First-principles data

Compound; Symmetry; Case; Method; Remark; Result; observed
HfTe2; P-3m1; -; DFT-LDA; -; "density of states within about 0.2 eV of the Fermi level 0.305 states/eV per atom; mean Fermi velocity 5.516 10⁵ m/s"; -
VHI; P6_3/mmc, no. 194; -; DFT (PBEsol); -; "density of states within about 0.2 eV of the Fermi level 1.244 states/eV per atom; spin polarisation near the Fermi level 100 %; largest spin moment on one atom 2.767 μB"; -
CoRuSn4; P4/mmm, no. 123; -; DFT (PBEsol); -; density of states within about 0.2 eV of the Fermi level 0.725 states/eV per atom; -
CdSnSe2; P-6m2; at 3 GPa; rVV10; -; density of states within about 0.2 eV of the Fermi level 0.417 states/eV per atom; -
titanium monocarbide; Fm-3m, no. 225; on the lattice of HfC; revPBE; -; "density of states within about 0.2 eV of the Fermi level 0.176 states/eV per atom; mean Fermi velocity 5.356 10⁵ m/s"; -
zincblende tungsten mononitride; -; -; SCAN; -; "density of states within about 0.2 eV of the Fermi level 0.908 states/eV per atom; mean Fermi velocity 4.906 10⁵ m/s"; -
Zn4As2S; P4/mmm, no. 123; -; WC; doubtful; density of states within about 0.2 eV of the Fermi level 0.318 states/eV per atom; -
YCuZn; Imm2, no. 44; -; DFT-LDA; -; density of states within about 0.2 eV of the Fermi level 0.811 states/eV per atom; -
HgGa3; P6_3/mmc, no. 194; -; PW91; doubtful; density of states within about 0.2 eV of the Fermi level 0.354 states/eV per atom; -
body-centered cubic arsenic; -; -; AM05; -; "density of states within about 0.2 eV of the Fermi level 0.512 states/eV per atom; mean Fermi velocity 15.13 10⁵ m/s"; -
TaNb2N3; Cm, no. 8; -; DFT (PBE); doubtful; density of states within about 0.2 eV of the Fermi level 0.080 states/eV per atom; -
Pb3GeSSe7; -; sheet, on the lattice of Sn3GeSSe7; DFT (PBEsol); -; density of states within about 0.2 eV of the Fermi level 0.351 states/eV per atom; -
molybdenum mononitride; I4/mmm, no. 139; -; PBE+D2; -; density of states within about 0.2 eV of the Fermi level 0.478 states/eV per atom; -
bismuth monoselenide; P6_3/mmc, no. 194; -; DFT (PBE); doubtful; "density of states within about 0.2 eV of the Fermi level 0.527 states/eV per atom; mean Fermi velocity 6.927 10⁵ m/s"; -
Mn6RuPd; P-6m2, no. 187; +1.5% biaxial strain in the (0001) plane, other dimensions held; DFT-LDA; -; density of states within about 0.2 eV of the Fermi level 1.115 states/eV per atom; -
NiSbSe4; P2/m, no. 10; +0.75% biaxial strain in the (001) plane; DFT (PBEsol); -; "density of states within about 0.2 eV of the Fermi level 0.475 states/eV per atom; energy relative to the unstrained cell 0.469 meV/atom; mean in-plane stress, positive in tension 0.602 GPa"; -
MgAl2; Fd-3m, no. 227; -0.75% biaxial strain in the (001) plane; DFT (PBE); -; "density of states within about 0.2 eV of the Fermi level 0.347 states/eV per atom; energy relative to the unstrained cell 0.409 meV/atom; mean in-plane stress, positive in tension -0.641 GPa"; -
Pb2BiTaO6; P4/mmm; at 12 GPa; DFT (PBEsol); -; density of states within about 0.2 eV of the Fermi level 0.202 states/eV per atom; -
Co2PBr; P-6m2, no. 187; -1% biaxial strain in the (0001) plane; DFT (PBEsol); doubtful; density of states within about 0.2 eV of the Fermi level 0.473 states/eV per atom; -
W2AlN3; Immm, no. 71; at 16 GPa; SCAN; -; density of states within about 0.2 eV of the Fermi level 0.235 states/eV per atom; -
NaCl-type lanthanum monosulphide; -; at 0.5 GPa; WC; -; "density of states within about 0.2 eV of the Fermi level 0.546 states/eV per atom; mean Fermi velocity 7.223 10⁵ m/s"; -
Ti2Zr2MoC5; R3m, no. 160; +3% biaxial strain in the (0001) plane; WC; -; density of states within about 0.2 eV of the Fermi level 0.291 states/eV per atom; -
rhombohedral Sb; R-3m; +2.25% biaxial strain in the (11-20) plane; r2SCAN+D4; doubtful: the k-mesh, or the interpolation on it, may be too coarse; density of states within about 0.2 eV of the Fermi level 0.070 states/eV per atom; -
SrPd2Ga2; I4/mmm, no. 139; -; MS2; -; density of states within about 0.2 eV of the Fermi level 0.518 states/eV per atom; -
nickel; Fm-3m, no. 225; -; r2SCAN meta-GGA; -; "density of states within about 0.2 eV of the Fermi level 1.285 states/eV per atom; mean Fermi velocity 3.426 10⁵ m/s; spin polarisation near the Fermi level -77.56 %; largest spin moment on one atom 0.721 μB"; ordered moment = 0.6 μB (for Ni, reduced to saturation at 0 K)
Mg3Ir; P6_3/mmc, no. 194; -; DFT (PBEsol); -; density of states within about 0.2 eV of the Fermi level 0.322 states/eV per atom; -
InGa2P2Bi; P3m1, no. 156; -; DFT (PBEsol); -; density of states within about 0.2 eV of the Fermi level 0.093 states/eV per atom; -
C54 niobium disilicide; -; -; DFT (PBEsol); -; density of states within about 0.2 eV of the Fermi level 0.325 states/eV per atom; -
NbRu; Cmmm, no. 65; -; SCAN; -; "density of states within about 0.2 eV of the Fermi level 1.134 states/eV per atom; mean Fermi velocity 4.748 10⁵ m/s"; -
α-Sn; Fd-3m; -; DFT (PBE); -; "density of states within about 0.2 eV of the Fermi level 0.084 states/eV per atom; shear modulus (Hill average) 20.53 GPa; Young's modulus (Hill average) 51.72 GPa; elastic constant C11 55.15 GPa; elastic constant C12 26.19 GPa; elastic constant C44 25.95 GPa"; "C11 = 69 GPa (cubic, single crystal), C12 = 29 GPa (diamond), C44 = 36.2 GPa (inelastic neutron scattering); Sn (I41/amd): shear modulus = 20.8 GPa (polycrystal, rolled); Sn (β, I41/amd): Young's modulus = 50 GPa (298 K)"
ordered Hf0.8Zr0.2C; I4/mmm, no. 139; -; r2SCAN meta-GGA; -; density of states within about 0.2 eV of the Fermi level 0.114 states/eV per atom; -
HfTiN2; P4/mmm; -; DFT (PBE); -; "density of states within about 0.2 eV of the Fermi level 0.427 states/eV per atom; mean Fermi velocity 7.103 10⁵ m/s"; -